Computed values

SrCuSi3 (strontium copper silicide) [I4mm, #107] by r2SCAN meta-GGA -> volume 18 Å³ per atom
Ca2RhN2 (calcium rhodium nitride) [I4/mmm, #139] by r²SCAN-L -> energy of formation -0.7 eV per atom
Co-Sc compound CoSc2 [I4/mcm, #140] by r2SCAN meta-GGA -> energy of formation -0.2 eV per atom [experimental value: formation enthalpy -0.2767 eV/atom (powder, direct synthesis calorimetry)]
MoNiSi (molybdenum nickel silicide) [Imma, #74] by GGA-PBEsol -> electron-phonon coupling constant λ 0.454, electrons' mean free path at 300 K 3.760 nm